Q: What does WC give for SrRh2Se6 (#162)?
A: The volume is 23.7 Å³/atom.

Q: What does PET-OMat-S (machine-learned potential) give for Ta3Ag (Cmmm) (at 8 GPa)?
A: The volume is 17.3 Å³/atom.

Task: estimate the rVV10 result for 2H-TaSe2 (#194) (-2.4% strain applied along the [1-100] axis).
Answer: volume 22.8 Å³/atom
In the lab, unstrained TaSe2 (P63/mmc) shows a volume of 21.58 Å³/atom (diffraction).

Task: estimate the r2SCAN+D3(BJ) result for KrF2 (#136) (at 4 GPa).
Answer: volume 16.9 Å³/atom

Task: estimate the MACE-MPA-0 (machine-learned potential) result for Al2O3 (#60).
Answer: volume 8.5 Å³/atom
In experiments on Al2O3 (R-3c), the volume is 8.53 Å³/atom (diffraction).

Task: estimate the PET-OMat-S (machine-learned potential) result for VSiCSn (#25).
Answer: volume 18.1 Å³/atom

Q: What does GGA-PBEsol give for CaPdCuGa2 (#119) (at 7.5 GPa)?
A: The volume is 16.5 Å³/atom.

Q: What does HSE06+D3 give for GaAlSe2 (P-6m2) (-3% biaxial strain in the (0001) plane)?
A: The volume is 24.1 Å³/atom.